{"compound": "hexagonal BaHSI", "space_group": "P6_3mc", "system": "Ca_{Ba} center, 1 in 8", "method": "HSE06 hybrid DFT", "theoretical widest band gap in the vicinity of the Fermi level [eV]": 4.668, "theoretical energy gap between occupied and unoccupied states [eV]": 4.668}
{"compound": "triclinic indium gallium aluminum arsenide (In3Ga2Al2As7)", "space_group": "P1", "method": "TPSSh", "theoretical widest band gap in the vicinity of the Fermi level [eV]": 1.065, "theoretical energy gap between occupied and unoccupied states [eV]": 1.065}
{"compound": "calcium manganese iodide (Ca2MnI6)", "system": "sheet", "method": "HSEsol", "theoretical widest band gap in the vicinity of the Fermi level [eV]": 4.240, "theoretical energy gap between occupied and unoccupied states [eV]": 4.240, "largest local spin magnetic moment μ_spin [Bohr magnetons]": 4.555}
{"compound": "Cd2Hg3Zn3Te8", "space_group": "P-4", "method": "r2SCAN meta-GGA", "theoretical widest band gap in the vicinity of the Fermi level [eV]": 0.606, "theoretical energy gap between occupied and unoccupied states [eV]": 0.606}
{"compound": "cubic barium stannate", "space_group": "Pm-3m", "system": "S_{O} center, 8.33% S", "method": "DD-r2SCANH", "theoretical widest band gap in the vicinity of the Fermi level [eV]": 2.682, "theoretical energy gap between occupied and unoccupied states [eV]": 2.682, "measured": "undoped BaSnO3 (perovskite, Pm-3m): band gap = 3.1 eV"}
{"compound": "triclinic SbBrCl3", "space_group": "P1", "system": "Cl_{Br}^{0} center (site 1 of 2), 30-atom cell", "method": "rVV10", "theoretical widest band gap in the vicinity of the Fermi level [eV]": 2.113, "theoretical energy gap between occupied and unoccupied states [eV]": 0.933}
{"compound": "monoclinic BiAt", "space_group": "C2/m", "method": "r2SCAN+D4", "theoretical widest band gap in the vicinity of the Fermi level [eV]": 0.624, "theoretical energy gap between occupied and unoccupied states [eV]": 0.624}
{"compound": "monoclinic Ge7SSe5Te", "space_group": "Cm", "system": "H_{i}^{0} center, 42-atom cell", "method": "HSE06 hybrid DFT", "theoretical widest band gap in the vicinity of the Fermi level [eV]": 0.358, "theoretical energy gap between occupied and unoccupied states [eV]": 0.000}
{"compound": "orthorhombic copper thiophosphate", "space_group": "Pmn2_1", "system": "Fe_{P} center, 1 in 4", "method": "r2SCAN meta-GGA", "theoretical widest band gap in the vicinity of the Fermi level [eV]": 0.431, "theoretical energy gap between occupied and unoccupied states [eV]": 0.000}
{"compound": "orthorhombic Sr2SiS4", "space_group": "Ama2", "system": "V_{S}^{0} center (5-fold site), 28-atom cell", "method": "HSE06 hybrid DFT", "theoretical widest band gap in the vicinity of the Fermi level [eV]": 2.956, "theoretical energy gap between occupied and unoccupied states [eV]": 2.956, "measured": "Sr2SiS4 (P21/m): optical gap = 4.35 eV (roughly, the onset of absorption, at an unstated temperature, by diffuse reflectance, on a powder)"}
{"compound": "chalcopyrite copper aluminum disulfide", "system": "B_{Al} center, 25% B", "method": "r2SCAN meta-GGA", "theoretical widest band gap in the vicinity of the Fermi level [eV]": 2.155, "theoretical energy gap between occupied and unoccupied states [eV]": 2.155, "measured": "undoped CuAlS2 (chalcopyrite, I-42d): band gap = 3.49 eV (300 K, direct, electroreflectance)"}
{"compound": "triclinic Cs2Se2O5", "space_group": "P1", "method": "DFT (PBEsol)", "theoretical widest band gap in the vicinity of the Fermi level [eV]": 3.804, "theoretical energy gap between occupied and unoccupied states [eV]": 3.804}
{"compound": "wolframite-type InVO4", "space_group": "P2/c", "method": "DFT-LDA", "theoretical widest band gap in the vicinity of the Fermi level [eV]": 1.673, "theoretical energy gap between occupied and unoccupied states [eV]": 1.673}
{"compound": "tetragonal AgInGeO4", "space_group": "I-4", "method": "HSE06 hybrid DFT", "theoretical widest band gap in the vicinity of the Fermi level [eV]": 2.217, "theoretical energy gap between occupied and unoccupied states [eV]": 2.217}
{"compound": "triclinic ordered Cd0.5Zn0.5Te", "space_group": "P1", "method": "r2SCAN meta-GGA", "theoretical widest band gap in the vicinity of the Fermi level [eV]": 1.403, "theoretical energy gap between occupied and unoccupied states [eV]": 1.403}
{"compound": "tetragonal ordered Mg0.25Hg0.25Zn0.5S", "space_group": "I-42m", "system": "Cu_{Hg} center, 1 in 4", "method": "EV93", "theoretical widest band gap in the vicinity of the Fermi level [eV]": 2.088, "theoretical energy gap between occupied and unoccupied states [eV]": 0.000}